Calculated properties

[r²SCAN+U] copper tantalum oxide Cu2Ta4O11 [P1, triclinic]: V/N = 12 Å³/atom
[r²SCAN] Pd2In2Ga [P-3m1]: V/N = 19 Å³/atom
[r²SCAN] SrPb2 [Pnma]: V/N = 35 Å³/atom
[r²SCAN+U] manganese ruthenium oxide Mn7RuO16 [Cmmm, orthorhombic]: V/N = 9 Å³/atom
[r²SCAN] Ni3As2Se [P63/mmc, hexagonal]: V/N = 14 Å³/atom
[HSE06+D3] Sn3GeS8 [P-3m1]: V/N = 21 Å³/atom
[r²SCAN] calcium hafnium nickel antimonide CaHfNi2Sb2 [P-4m2, tetragonal]: V/N = 20 Å³/atom
[r²SCAN] Ti-Zn-Sn compound TiZn2Sn [P4/mmm, tetragonal]: V/N = 17 Å³/atom
[r²SCAN] strontium vanadium tungsten oxide Sr2VWO6 [P4/mmm, tetragonal]: V/N = 12 Å³/atom
[r²SCAN] sodium hydride NaH [P63/mmc, hexagonal]: V/N = 14 Å³/atom [lab value: NaH (Fm-3m): volume 14.53 Å³/atom (diffraction)]
[r²SCAN+rVV10] tetragonal InTe [I4/mcm, tetragonal]: V/N = 32 Å³/atom [lab value: InTe (Fm-3m): volume 29.22 Å³/atom (diffraction)]
[r²SCAN] KLuMg6Se4S4 [P-3m1]: V/N = 25 Å³/atom
[r²SCAN] LiBO2 [Pbcm, orthorhombic]: V/N = 9 Å³/atom [lab value: LiBO2 (P21/c): volume 9.26 Å³/atom (diffraction)]
[r²SCAN] AlSI [P213]: V/N = 33 Å³/atom
[r²SCAN] palladium phosphide PdP [P63/mmc, hexagonal]: V/N = 16 Å³/atom
[r²SCANh] Rb7NbBi2Sb2 [P21]: V/N = 44 Å³/atom
[r²SCAN] SiP2 [Pnnm, orthorhombic]: V/N = 16 Å³/atom [lab value: SiP2 (Pa-3): volume 15.28 Å³/atom (diffraction)]
[r²SCAN] Zn4GaAl3 [R-3m]: V/N = 15 Å³/atom
[r²SCAN] CuGe [P63/mmc]: V/N = 15 Å³/atom
[r²SCAN] Sc2Zr2GeO12B2 [C2, monoclinic]: V/N = 11 Å³/atom
[r²SCAN+rVV10] AlCdSbSe [R3m, rhombohedral]: V/N = 29 Å³/atom
[r²SCAN+rVV10] ZrTeS [P21/m, monoclinic]: V/N = 28 Å³/atom
[r²SCAN+rVV10] Sn4O3S [R3]: V/N = 20 Å³/atom
[r²SCAN+rVV10] gallium tin germanide GaSn2Ge2 [I-4, tetragonal]: V/N = 22 Å³/atom